Tl2PdHgF6 in C2/m was studied in PBEsol, where its cell volume per atom equals 17.4 Å^3/atom.
Within PBEsol, AlGeO3 in P-31m (at 5 GPa) is found to have a cell volume per atom of 11.3 Å^3/atom.
ordered HgAs1.5P0.5 in Pc was studied in HISS, where its cell volume per atom equals 25.8 Å^3/atom.
Li3Ag2HgAt6 in P31m was studied in HSE06, where its cell volume per atom equals 39.8 Å^3/atom.
Ta2Ni4AlGe5 in I4/mmm was studied in HSE06, where its cell volume per atom equals 13.7 Å^3/atom.
ordered Cd0.25Mg0.75S in R3m (at 0.5 GPa) was studied in SevenNet-0 (machine-learned potential), where its cell volume per atom equals 23.7 Å^3/atom.
Within MACE-MPA-0 (machine-learned potential), InB4As2P3 in R3m (remark: doubtful: it relaxed to a cell whose proportions differ from the given one's by over 8%) is found to have a cell volume per atom of 14.8 Å^3/atom.
Within PBEsol, Sc2AlN3 in P-3m1 (biaxially strained by +1.6% in the (0001) plane) is found to have a cell volume per atom of 10.5 Å^3/atom.
Within PET-OMat-S (machine-learned potential), HfNi2Cu3 in Cmmm is found to have a cell volume per atom of 13.3 Å^3/atom.
Within r2SCAN, Pb5SnS5Se in P3m1 is found to have a cell volume per atom of 26.8 Å^3/atom.
Within r2SCAN, gamma-CsPbI3 in Pnma (-0.5% biaxial strain in the (001) plane) is found to have a cell volume per atom of 46.3 Å^3/atom. In experiments on unstrained CsPbI3 (Pnma), the volume is 47.46 Å³/atom (295 K, diffraction).
Within SevenNet-0 (machine-learned potential), ZrNb3C4 in Pm-3m is found to have a cell volume per atom of 11.8 Å^3/atom.